LDA predicts that trigonal Zn$_{2}$Ba$_{2}$O$_{2}$SeTe in P3m1, #156 has a calculated bandgap energy of 0.84 eV.
optB88-vdW predicts that the (001) surface of HfGe in Fm-3m (10.7 Å film) has a calculated bandgap energy of 0.00 eV. Experiment gives bulk HfGe (Pnma) a band gap of 0 eV (metallic, no gap).
r2SCAN gives the (10$\bar{1}$0) facet of trigonal CoRh$_{2}$ in P$\bar{3}$m1, #164 (6.8 Å thick film) a calculated bandgap energy of 0.00 eV.
r2SCANh predicts that cubic MnTl$_{2}$Br$_{6}$ in Fm$\bar{3}$m, #225 (remark: doubtful) has a calculated bandgap energy of 0.83 eV.
PBEsol gives orthorhombic InAu$_{2}$Mg$_{3}$ in Pmc2$_{1}$, #26 a calculated bandgap energy of 0.00 eV.
vdW-DF3-opt1 predicts that the (100) facet of tetragonal TaYGe in P4/nmm, #129 (4.0 Å thick film) has a calculated bandgap energy of 0.00 eV.
HSE06 predicts that the (110) facet of cubic RuV$_{2}$Ti in F$\bar{4}$3m, #216 (10.6 Å thick film) has a calculated bandgap energy of 0.00 eV.
HSEsol gives the (100) facet of tetragonal NiTiSrAs$_{2}$ in I$\bar{4}$m2, #119 (3.9 Å thick film) a calculated bandgap energy of 1.35 eV.
PBEsol+D3(BJ) gives monoclinic digallium pentatelluride (Ga$_{2}$Te$_{5}$) in C2/m, #12 a calculated bandgap energy of 0.51 eV. Experimentally, Ga2Te5 (I4/m) has a smallest direct gap of 1.36 eV (film, optical absorption corrected for scattering).
BEEF-vdW predicts that orthorhombic SnInTa$_{4}$C$_{2}$ in Amm2, #38 has a calculated bandgap energy of 0.00 eV.
HSE12s predicts that the (001) surface of AuAlS2 in C2/c (11.7 Å film) has a calculated bandgap energy of 2.56 eV.
HSE06 gives the (010) surface of Y3Co2Sn3 in C2/m (8.6 Å film) a calculated bandgap energy of 0.00 eV.
HSE06 gives the (010) surface of Ca3Cu4Si2 in C2/m (4.0 Å film) a calculated bandgap energy of 0.00 eV.
PBEsol predicts that tetragonal AgNaC$_{2}$ in P4/mmm, #123 has a calculated bandgap energy of 0.80 eV.
HSEsol+SOC gives a (100) film of Hf4TiC5 (about 7 Å thick ({310} on the underlying cubic axes), with Si for the outermost C) a calculated bandgap energy of 0.00 eV.
PBEsol gives the (100) facet of Rh2O3(II)-type gallia (7.4 Å thick film) a calculated bandgap energy of 2.48 eV. In experiments on bulk Ga2O3 (β, C2/m), the optical gap is 4.7 eV (single crystal, (100) face, UV transmission).
HSE06 predicts that rhombohedral AlSr in R$\bar{3}$m, #166 has a calculated bandgap energy of 0.00 eV.
r2SCAN+D3(BJ) gives monoclinic MoReTiS$_{3}$Se$_{3}$ in Cm, #8 a calculated bandgap energy of 0.00 eV.
PBEsol predicts that the (001) facet of monoclinic Sn$_{2}$Ag$_{4}$Au$_{3}$ in C2/m, #12 (16.7 Å thick film) has a calculated bandgap energy of 0.00 eV.
BEEF-vdW predicts that the (100) surface of ReGa3 in P42/mnm (16.2 Å film) has a calculated bandgap energy of 0.00 eV.
r2SCAN predicts that the (11-20) surface of Zr4InC2S in P-6m2 (6.7 Å film) has a calculated bandgap energy of 0.00 eV.
HSE06 gives the (010) facet of monoclinic PdV$_{5}$ in C2/m, #12 (9.1 Å thick film) a calculated bandgap energy of 0.00 eV.
HSE06+D3 predicts that an ultrathin sheet of monoclinic bismuth sulfide bromide (BiSBr) in P2$_{1}$/m, #11 (N = 3 layers) has a calculated bandgap energy of 2.23 eV. Measurements on bulk BiSBr (Pnma) find an optical gap of 1.96 eV (optical absorption).
HISS gives the (0001) facet of hexagonal Zn$_{2}$IrGe in P6$_{3}$/mmc, #194 (8.2 Å thick film) a calculated bandgap energy of 0.00 eV.
HISS predicts that the (110) facet of orthorhombic Zn$_{3}$Ca$_{2}$Ge in Pmc2$_{1}$, #26 (3.8 Å thick film) has a calculated bandgap energy of 0.00 eV.
LDA gives the (010) facet of orthorhombic AlZnZr$_{2}$ in Amm2, #38 (5.0 Å thick film) a calculated bandgap energy of 0.00 eV.
HSE06 predicts that the (010) facet of orthorhombic PtGeS in Pca2$_{1}$, #29 (11.8 Å thick film) has a calculated bandgap energy of 1.46 eV.
r2SCAN+D3(BJ) gives an ultrathin sheet of rhombohedral As$_{3}$Se$_{4}$ in R$\bar{3}$m, #166 (1 monolayer) a calculated bandgap energy of 0.00 eV.
HSE06 gives the (101) surface of HfZr4Zn in P4/mmm (12.2 Å film) a calculated bandgap energy of 0.00 eV.
HSE06 gives monoclinic Zn$_{2}$Li$_{4}$SiGeS$_{8}$ in C2, #5 a calculated bandgap energy of 4.05 eV.
HSE06 predicts that the (100) facet of tetragonal AlIn$_{4}$PAs$_{4}$ in I$\bar{4}$m2, #119 (6.3 Å thick film) has a calculated bandgap energy of 0.94 eV.
MS-PBEl predicts that trigonal Sn$_{2}$FeSr$_{3}$O$_{9}$ in P$\bar{3}$m1, #164 has a calculated bandgap energy of 0.00 eV.